First-principles data

According to r2SCAN meta-GGA, the CsNaPtAs$_{2}$ (100) surface (Cmcm) (6.8 Å thick layer) has a computed minimum direct band gap of 0.582 eV.
At the PBE0@PBE level, ordered GaTe$_{0.5}$Se$_{0.5}$ (P3m1) shows a computed minimum direct band gap of 1.678 eV. Measurements on GaTe0.5Se0.5 (alloy, monoclinic, C2/m) find a band gap of 1.8 eV (nanostructure, photoluminescence).
According to HSE06 hybrid DFT, the (100) surface of Sr2ZnNAs (P21/m) (13.0 Å film) has a computed minimum direct band gap of 1.030 eV.
At the HISS+SOC level, the ordered InP$_{0.5}$Sb$_{0.5}$ (010) surface (Cm) (8.8 Å thick layer) shows a computed minimum direct band gap of 1.821 eV.
At the HSE06 hybrid DFT level, the (100) surface of CsCdAs (P4/nmm) (9.2 Å film) shows a computed minimum direct band gap of 0.927 eV.
According to r2SCAN meta-GGA, BaTa2O6 (P-31m) has a computed minimum direct band gap of 4.914 eV. In the lab, BaTa2O6 (tetragonal, P4/mbm) shows a band gap of 3.8 eV.
At the r2SCAN meta-GGA level, the MgZrIrAl (110) surface (F-43m) (4.5 Å thick layer) (remark: doubtful: the gap is so narrow that the bands may be crossed or inverted) shows a computed minimum direct band gap of 0.287 eV.
At the HSE12s level, the (010) surface of orthorhombic BeSiN2 (Pna21) (14.4 Å film) shows a computed minimum direct band gap of 5.136 eV.
At the TM level, the (10-10) surface of Cs3F2Cl (P-3m1) (11.4 Å film) shows a computed minimum direct band gap of 3.724 eV.
At the DFT-LDA level, Ag$_{2}$SnS$_{2}$Se (Cmc2$_{1}$) (remark: doubtful: the gap is so narrow that the bands may be crossed or inverted) shows a computed minimum direct band gap of 0.071 eV.
At the HISS level, the (010) surface of α-OsP4 (P21/c) (18.7 Å film) shows a computed minimum direct band gap of 1.359 eV. Measurements on bulk OsP4 (h, triclinic, P-1) find a band gap of 0.6 eV (powder, 450 to 500 K, thermal gap, twice the resistivity activation energy, resistivity vs temperature).
At the HSE06 hybrid DFT level, the Ge$_{2}$Bi$_{2}$Se$_{5}$ (010) surface (Cm) (8.6 Å thick layer) shows a computed minimum direct band gap of 0.697 eV.
At the r2SCAN+rVV10 level, a 2D form of PtSe$_{2}$ (R-3m) (3 layers thick) shows a computed minimum direct band gap of 1.241 eV.
At the DFT (PBEsol) level, BaAu2P4 (Fddd) shows a computed minimum direct band gap of 0.536 eV.
According to DFT (PBEsol), the Pb$_{2}$AuI$_{7}$ (100) surface (P-1) (12.9 Å thick layer) has a computed minimum direct band gap of 0.978 eV.
According to TASK, a sheet of HfZr3S8 (R-3m) (3 layers) has a computed minimum direct band gap of 1.867 eV.
According to DFT-LDA, the SnPo (110) surface (F-43m) (7.6 Å thick layer) has a computed minimum direct band gap of 0.601 eV.
According to HISS+SOC, a (110) film of BeGeN2 (about 7 Å thick (on the ordered crystal's own axes), with Ca for the outermost Be) has a computed minimum direct band gap of 2.525 eV.
According to HSE06 hybrid DFT, HfFe$_{4}$Ge$_{6}$ (I-42m) has a computed minimum direct band gap of 0.892 eV and a harmonic mean of the directional hole effective masses of 1.046 mₑ.
At the GW (G0W0 from PBEsol) level, the (010) surface of GaNbO4 (P2/c) (5.6 Å film) (remark: doubtful: the cells may differ in a second way, such as a distortion that only some of them made, so their differences needn't come from the stated change) shows a computed minimum direct band gap of 6.166 eV.
At the HSE06+D3(BJ) level, HfTeSe$_{4}$ (P2/m) shows a computed minimum direct band gap of 1.207 eV.
At the DFT (PBEsol) level, the MgAgCl$_{3}$ (010) surface (P2$_{1}$/m) (13.0 Å thick layer) shows a computed minimum direct band gap of 2.843 eV.
According to HISS, the KAsF$_{6}$ (001) surface (C2/m) (12.6 Å thick layer) has a computed minimum direct band gap of 9.586 eV.
At the HISS level, the Cs$_{2}$SrSn$_{2}$Se$_{4}$ (010) surface (C2/m) (6.3 Å thick layer) (remark: doubtful: the cells may differ in a second way, such as a distortion that only some of them made, so their differences needn't come from the stated change) shows a computed minimum direct band gap of 2.587 eV.